According to PET-OMat-S (machine-learned potential), In$_3$AlZn$_2$Y$_6$ (space group I4mm) has a transverse elastic wave velocity in the polycrystal of 2.258 km s⁻¹ and an elastic-constant Debye temperature T$_D$ of 256.8 K.
At the r2SCAN meta-GGA level, CoPtCu (space group P4/nmm) shows an E$_{form}$ of -0.10 eV atom⁻¹.
According to GGA-PBEsol, tetragonal LaVO4 (space group I41/amd) (at 3 GPa) has a low-frequency dielectric constant of 11.8.
At the HSE06 hybrid DFT level, CdCu$_2$GeTe$_2$Se$_2$ (space group C2) shows a theoretical band-gap energy of 0.82 eV.
According to PET-OMat-S (machine-learned potential), In$_3$ScLa$_2$Te$_6$ (space group Cm) has an average volume per atom of 36.1 Å^3/atom.
According to HSE06 hybrid DFT, Al$_3$InP$_4$ (space group Pmm2) has a theoretical direct band gap of 2.194 eV.
At the r2SCAN meta-GGA level, LaBaNO (space group R3m) (+1% biaxial strain in the (10-10) plane) shows a lowest zone-center optical phonon frequency (negative if imaginary) of 53.71 1/cm.
According to r2SCAN meta-GGA, Zn$_3$LaSi (space group P4mm) has a theoretical band-gap energy of 0.00 eV.
According to GGA-PBEsol, Pt$_2$Ti$_2$GeSi (space group R3m) has a theoretical direct band gap of 1.197 eV.
According to r²SCAN+rVV10, ScTiZn4Al2 (space group P4/mmm) has a DOS near E$_F$ (about ±0.2 eV) of 0.424 states/eV per atom, a near-E$_F$ spin polarization of 27.63 % and a maximum local spin moment of 0.899 Bohr magnetons.
According to DFT-LDA, Ta$_3$Sc (space group P6$_3$/mmc) has a DOS near E$_F$ (about ±0.2 eV) of 1.189 states/eV per atom.
According to r2SCAN meta-GGA, Ga$_3$Hf$_4$Si$_5$ (space group Cm) has a lowest zone-center optical phonon frequency (negative if imaginary) of 88.09 1/cm.
At the B3PW91 level, CrCuO$_2$ (space group Cmcm) (+3% uniaxial strain along [100], other dimensions held) shows a total magnetic moment per atom of 0.00 μ_B/atom.
According to HSE06 hybrid DFT, Ti$_3$Sr$_2$BaO$_9$ (space group P4/mmm) has a density of 5.504 g/cm^3, a nearest-neighbor distance averaged over all atoms of 2.113 angstrom, a lattice parameter a of 3.923 angstrom, a c of 11.77 angstrom and a mean distance between the titanium site and the 6 closest atoms of 1.961 angstrom.
At the HSE06 hybrid DFT level, Al2SbAs (space group P4/mmm) (-1.2% uniaxial strain along [110]) (remark: doubtful) shows a ⟨v$_F$⟩ of 7.640 10⁵ m/s.
According to GGA-PBEsol, GaAgNiSr (space group R3m) has a theoretical band-gap energy of 0.00 eV.
According to GGA-PBEsol, PbZnSe2 (space group Pmn21) has an E$_{form}$ of -0.50 eV atom⁻¹.
At the PBE0 level, CaS$_3$ (space group Aea2) (-1.5% biaxial strain in the (001) plane) shows a theoretical direct band gap of 2.618 eV.
According to SOGGA, Zn$_5$Ca$_3$O$_8$ (space group P3m1) has an average electron effective mass of 0.26 m₀.
At the LDA (VWN) level, CuPdSc (space group Cmcm) shows a DOS near E$_F$ (about ±0.2 eV) of 0.715 states/eV per atom.
According to DFT-LDA, MgSbO$_3$ (space group R-3) (on the lattice of MgBiO3) has a theoretical direct band gap of 1.792 eV.
At the r2SCAN meta-GGA level, HfSnSiGeO$_7$ (space group P1) shows a low-frequency dielectric constant of 20.6.
At the HSE06 hybrid DFT level, Pb$_2$Sn$_3$Si$_3$ (space group Amm2) (at 2 GPa) (remark: without LO-TO splitting) shows a highest phonon wavenumber at q = 0 (without LO–TO splitting) of 418 1/cm.
At the GGA-PBEsol level, VCu2 (space group Immm) shows a Hill-averaged Poisson ratio of 0.370, a speed of sound (longitudinal, polycrystalline) of 5.552 km s⁻¹, a transverse elastic wave velocity in the polycrystal of 2.521 km s⁻¹ and an elastic-constant Debye temperature T$_D$ of 371.5 K.
According to AM05, BaSrMgMoO6 (space group F-43m) (at 20 GPa) has a lowest zone-center optical phonon frequency (negative if imaginary) of -61.43 1/cm, a relative permittivity ε$_r$ (electronic contribution, averaged over directions) of 5.023, a mean long-wavelength refractive index of 2.241 and a signed birefringence (n$_ε$ − n$_ω$) of 0.000.
At the r²SCAN+D3(BJ) level, GeTe (space group Cmc2$_1$) (on the lattice of SiTe) shows a nearest-neighbor distance averaged over all atoms of 2.518 angstrom and a mean distance between the germanium site and the 4 closest atoms of 2.518 angstrom.
At the r2SCAN meta-GGA level, RaP$_2$O$_6$ (space group P-31m) shows a low-frequency dielectric constant of 10.0.
At the PET-OMAD-S (machine-learned potential) level, L10 IrNb (-1.6% biaxial strain in the (110) plane) shows an average volume per atom of 15.4 Å^3/atom. In experiments on unstrained IrNb (P4/mmm), the volume is 15.66 Å³/atom (diffraction).
According to r2SCAN meta-GGA, antifluorite Mg$_2$C (+2.25% biaxial strain in the (110) plane) has a low-frequency dielectric constant of 16.5.
According to MS-PBEl, HfSe (space group P-6m2) has an E$_{form}$ of -1.17 eV atom⁻¹.
At the r2SCAN meta-GGA level, Al$_3$GaN$_4$ (space group Amm2) (-1% uniaxial strain along [100]) shows a ΔE vs. the undeformed cell of 1.191 meV atom⁻¹ and an applied uniaxial stress (σ > 0 for tension) of -3.420 GPa.
According to GGA-PBEsol, Hf3TiIr4 (space group Imm2) has an incompressibility of 218 GPa.